Computed values

When elemental nitrogen (N) (P6₃/mmc) (biaxially strained by +2% in the (0001) plane) is calculated with PET-OMat-S+D3(BJ) (machine-learned potential), the volume is 22.1 Å³/atom. When Ag₃TlZrS₄ (P4̄3m) is calculated with SevenNet-l3i5 (machine-learned potential), the volume is 28.5 Å³/atom. When Nb₃WAl₂C₂ (P3m1) is calculated with hybrid DFT (HSE06), the volume is 14.0 Å³/atom. We ran MACE-MPA-0 (machine-learned potential) on GaIn₄As₂Sb₃ (I4̄m2) and found that its volume is 32.2 Å³/atom. When AlPO4 (P6222) is calculated with hybrid DFT (HSE06), the volume is 14.2 Å³/atom. In experiments on AlPO4 (P3221), the volume is 12.88 Å³/atom (298 K, diffraction). We ran DFT (r2SCAN) on Ti₈Fe₆IrPt (I4/mmm) (biaxially strained by -3% in the (110) plane) and found that its volume is 13.0 Å³/atom. When HfGeSi₂O₈ (Pm) is calculated with DFT (r2SCAN), the volume is 9.3 Å³/atom. We ran PET-OMAD-S (machine-learned potential) on GaIn₃AlN₅ (R3m) (-0.75% strain applied along the [112̄0] axis) and found that its volume is 13.6 Å³/atom. When ZrSn₃Te₈ (Cm) is calculated with r2SCAN+D3(BJ), the volume is 32.3 Å³/atom. We ran PET-OMAD-S (machine-learned potential) on Hf6GaSi (P-6m2) and found that its volume is 19.1 Å³/atom. When Cu₄Ga (I4̄2m) is calculated with PET-OMat-S (machine-learned potential), the volume is 14.2 Å³/atom. When Si7GeSn6 (Imm2) (at 4 GPa) is calculated with GAM, the volume is 25.4 Å³/atom. We ran DFT (r2SCAN) on famatinite-type In₃GaAs₄ (I4̄2m) (-3% strain applied along the [001] axis) and found that its volume is 26.7 Å³/atom. When silver tetracyanoborate (AgBC₄N₄) (P4̄3m) is calculated with PET-OMAD-S (machine-learned potential), the volume is 18.4 Å³/atom. When Ta₂TiSi₂C₅ (P3m1) (under an applied pressure of 5 GPa) is calculated with DFT-PBEsol, the volume is 12.0 Å³/atom. We ran DFT (r2SCAN) on MgCdZn₄Se₆ (P3m1) and found that its volume is 24.3 Å³/atom. When rocksalt scandium monophosphide is calculated with BLYP, the volume is 19.7 Å³/atom. Experimentally, ScP (Fm-3m) has a volume of 18.74 Å³/atom (diffraction). We ran hybrid DFT (HSE06) on LaY₃Hf₄O₁₄ (R3̄m) (biaxially strained by -0.5% in the (0001) plane) and found that its volume is 13.1 Å³/atom. We ran HISS on Pb₃STe₂ (P3̄m1) and found that its volume is 31.4 Å³/atom. We ran DFT-PBEsol on MnGaGe (P4/nmm) (biaxially strained by +2.4% in the (001) plane) and found that its volume is 14.9 Å³/atom. We ran SevenNet-l3i5+D3(BJ) (machine-learned potential) on Sr₂Sc₂O₅ (P4/mmm) and found that its volume is 14.5 Å³/atom. We ran r2SCAN+D3(BJ) on C₄H₂₀B₄Cl₂N₂O₆ (P1̄) (+1.6% strain applied along the [010] axis) and found that its volume is 9.3 Å³/atom. We ran rVV10 on C₁₈H₁₄N₂S₄ (P2₁/c) and found that its volume is 11.0 Å³/atom. In experiments on it, the volume is 11.28 Å³/atom (295 K, diffraction). When rutile VO2 (P42/mnm) (-1.5% uniaxial strain along [110]) is calculated with DFT-PBEsol, the volume is 9.5 Å³/atom. As measured, unstrained VO2 (P42/mnm) has a volume of 9.77 Å³/atom (diffraction). We ran DFT-PBEsol on V₂Al₅Fe (Cmmm) (under an applied pressure of 2.5 GPa) and found that its volume is 13.9 Å³/atom. We ran DFT-PBEsol on Sn₃Si₃C₈ (R3m) (under an applied pressure of 1.5 GPa) and found that its volume is 12.0 Å³/atom. We ran DFT-PBEsol on AgCu₂Al₄ (R3̄m) (under an applied pressure of 8 GPa) and found that its volume is 13.8 Å³/atom. We ran DFT-PBEsol on Ta₃Nb₂Fe (Cmmm) (↑↓↑↓ spin stacking of (010) planes) and found that its volume is 16.3 Å³/atom. When Au₂SnSb₂ (R3̄m) (biaxially strained by +3% in the (0001) plane) is calculated with DFT (r2SCAN), the volume is 24.5 Å³/atom. When SrSc₂S₃O (Cmc2₁) (biaxially strained by +0.75% in the (001) plane) is calculated with DFT-PBEsol, the volume is 19.1 Å³/atom. When V₄ZnAlC₂ (P6̄m2) (+2% strain applied along the [11̄00] axis) is calculated with HISS, the volume is 11.6 Å³/atom. When zirconium monoboride (ZrB) (Pnma) is calculated with DFT (r2SCAN), the volume is 13.6 Å³/atom.